{"compound": "tetragonal lanthanum niobate", "system": "Ce atom occupying a La lattice site, doped with 25% cerium", "experimental value": "undoped LaNbO4 (monoclinic fergusonite, C2/c): band gap = 4.35 eV (powder, UV-vis diffuse reflectance)", "method": "PBEsol+SOC", "computed largest spacing between adjacent energy levels near the Fermi level [eV]": 3.761, "computed energy gap between occupied and unoccupied states [eV]": 0.071}
{"compound": "ordered Mg0.75Zn0.25Se", "space_group": "P-43m", "system": "Te atom occupying a Se lattice site, doped with 25% tellurium", "method": "WC", "computed largest spacing between adjacent energy levels near the Fermi level [eV]": 1.636, "computed energy gap between occupied and unoccupied states [eV]": 1.636}
{"compound": "ordered Hf0.5Zr0.5S0.5Se1.5", "space_group": "P-3m1", "system": "neutral antisite S on the Se sublattice (site 3 of 3), 48 atoms per supercell", "method": "DD-PBE0", "computed largest spacing between adjacent energy levels near the Fermi level [eV]": 0.807, "computed energy gap between occupied and unoccupied states [eV]": 0.807}
{"compound": "Tl2ZrS3", "space_group": "P21/m", "system": "neutral S vacancy (3-fold site), 24-atom cell", "method": "rVV10", "computed largest spacing between adjacent energy levels near the Fermi level [eV]": 0.854, "computed energy gap between occupied and unoccupied states [eV]": 0.000}
{"compound": "Ag2BiAlS4", "space_group": "Pmn21", "system": "Pt substituting for Ag, 1 in 8", "method": "r²SCAN", "computed largest spacing between adjacent energy levels near the Fermi level [eV]": 1.390, "computed energy gap between occupied and unoccupied states [eV]": 0.000}
{"compound": "Al2TiO5 (aluminum titanate)", "space_group": "Cmc21", "system": "Zn atom occupying an Al lattice site (site 1 of 2), site fraction 1/12", "method": "HSE06", "computed largest spacing between adjacent energy levels near the Fermi level [eV]": 3.536, "computed energy gap between occupied and unoccupied states [eV]": 1.143, "net spin magnetization integrated over the cell [μ_B]": 1, "largest single-site spin moment (m_max) [μ_B]": 0.246}
{"compound": "MgCdSSe", "space_group": "P3m1", "system": "In substituting for Mg (next to 4 Se), 1 in 8", "method": "r²SCAN", "computed largest spacing between adjacent energy levels near the Fermi level [eV]": 1.832, "computed energy gap between occupied and unoccupied states [eV]": 0.000}
{"compound": "CuAlTe2 (copper aluminum ditelluride)", "space_group": "I-42d", "system": "Pb atom occupying an Al lattice site, site fraction 1/8", "experimental value": "undoped CuAlTe2 (I-42d): band gap = 2.06 eV", "method": "r²SCAN", "computed largest spacing between adjacent energy levels near the Fermi level [eV]": 0.925, "computed energy gap between occupied and unoccupied states [eV]": 0.000}
{"compound": "ordered Cd0.5Hg0.5Te", "space_group": "P3m1", "method": "HSE06", "computed largest spacing between adjacent energy levels near the Fermi level [eV]": 0.560, "computed energy gap between occupied and unoccupied states [eV]": 0.560}
{"compound": "K2WO3S", "space_group": "P-1", "system": "P atom occupying a S lattice site, site fraction 1/4", "method": "HSE06", "computed largest spacing between adjacent energy levels near the Fermi level [eV]": 2.093, "computed energy gap between occupied and unoccupied states [eV]": 1.579, "net spin magnetization integrated over the cell [μ_B]": 1, "largest single-site spin moment (m_max) [μ_B]": 0.440}
{"compound": "epsilon-iron monosilicide", "space_group": "P213", "system": "Cu atom occupying a Fe lattice site, site fraction 1/16", "experimental value": "undoped FeSi (cubic, P213): band gap = 0.06 eV (single crystal, electrical resistivity)", "method": "HSE06", "computed largest spacing between adjacent energy levels near the Fermi level [eV]": 0.875, "computed energy gap between occupied and unoccupied states [eV]": 0.000}
{"compound": "NbCl3I", "space_group": "C2/m", "method": "LC-ωPBE", "computed largest spacing between adjacent energy levels near the Fermi level [eV]": 7.057, "computed energy gap between occupied and unoccupied states [eV]": 7.057}